DFT results

δ-AuSn [P63/mmc] | r2SCAN+rVV10 | average volume per atom 22.6 Å³/atom [expt.: volume 22.35 Å³/atom (diffraction)]
hcp erbium metal | r2SCAN0 (remark: perhaps far from converged in the k-mesh) | shear modulus (isotropic average) 39.0 GPa | aggregate Young's modulus 92.0 GPa | isotropic transverse contraction ratio 0.178 | C11 102 GPa | C12 31.7 GPa | C13 11.7 GPa [expt.: shear modulus 29.6 GPa (low reliability), Young's modulus 69.9 GPa (hcp, 300 K), Poisson's ratio 0.25 (hcp), C11 86.34 GPa (hexagonal, single crystal, 298 K), C12 29.4 GPa (single crystal), C13 22.6 GPa (single crystal)]
NiNb2O6 [Pbcn] | PBEsol | formation energy from the elements -2.27 eV per atom
strontianite (SrCO3) [Pnma] | RPBE | C33 84.1 GPa | C44 27.6 GPa | C66 18.2 GPa
orthorhombic calcium zirconium oxide [Pnma] | LAK | lattice parameter a 5.809 angstrom | lattice constant b 8.066 angstrom | length of lattice vector c 5.612 angstrom [expt.: a = 4.02 Å (perovskite, on the paper's own axes)]
RhAs3 [Im-3] | rev-vdW-DF2 | formation energy from the elements -0.41 eV per atom
matlockite-type strontium fluoride chloride [P4/nmm] | r2SCAN+D4 | bulk modulus B0 56 GPa [expt.: bulk modulus 61 GPa]
Ba2B10O17 [P-1], on the r2SCAN structure | TASK | calculated Eg (direct) 8.08 eV
CsAg5Te3 [P42/mnm] | revTPSS | formation energy from the elements -0.26 eV per atom
Co2Al5 [P63/mmc] | r2SCAN+D3 | vL 7.81 km s⁻¹ | shear sound velocity 4.68 km s⁻¹ | TD 650 K [expt.: Debye temperature 601 K (single crystal, calorimetric, relaxation calorimetry)]
calcium metaniobate [Pbcn] | r2SCANh | average volume per atom 12.5 Å³/atom [expt.: volume 12.41 Å³/atom (diffraction)]
kamiokite (Fe2Mo3O8) | PBE+U | average volume per atom 12.5 Å³/atom [expt.: volume 11.20 Å³/atom (diffraction)]
tetragonal CsAuBr3 perovskite | LAK | average volume per atom 36.1 Å³/atom
zinc arsenide [P42/nmc] | HSE06 | formation energy from the elements -0.23 eV per atom [expt.: formation enthalpy -136 kJ/mol]
cubic lanthanum(III) oxide [Ia-3] | MS2 | lattice parameter a 11.310 angstrom [expt.: a = 11.38 Å (bixbyite type)]
cyanospinel potassium tetracyanocadmate | B3LYP | bulk modulus B0 15 GPa
α-Sr3(PO4)2 [R-3m] | HSE06+D3 | calculated energy band gap 7.66 eV
C15 ytterbium dialuminide | RPBE | formation energy from the elements -0.39 eV per atom
hexagonal Mn3Ge [P63/mmc] | PBE+D3 | formation energy from the elements -0.17 eV per atom
Ba3Bi2TeO9 [P-3c1] | PBE0 | lattice parameter a 6.197 angstrom | length of lattice vector c 14.820 angstrom [expt.: a = 6.183, c = 14.864 Å (diffraction)]
half-Heusler ZrCoSb | LAK | lattice parameter a 6.155 angstrom [expt.: a = 6.068 Å (half-Heusler)]
thiospinel iron chromium sulfide | BLYP | formation energy from the elements -0.69 eV per atom [expt.: formation enthalpy -566.8 kJ/mol, or -0.8392 eV/atom (daubreelite, 298.15 K)]
diamond-cubic Ge [Fd-3m] | BEEF-vdW (remark: the same as without the splitting, since it has no polar mode) | highest zone-centre mode frequency (LO/TO splitting included) 270 1/cm [expt.: zone-centre LO phonon 300 cm⁻¹ (298 K, Raman)]
lithium trivanadate [P21/m] | r2SCAN+rVV10 | average volume per atom 11.0 Å³/atom [expt.: volume 11.48 Å³/atom (diffraction)]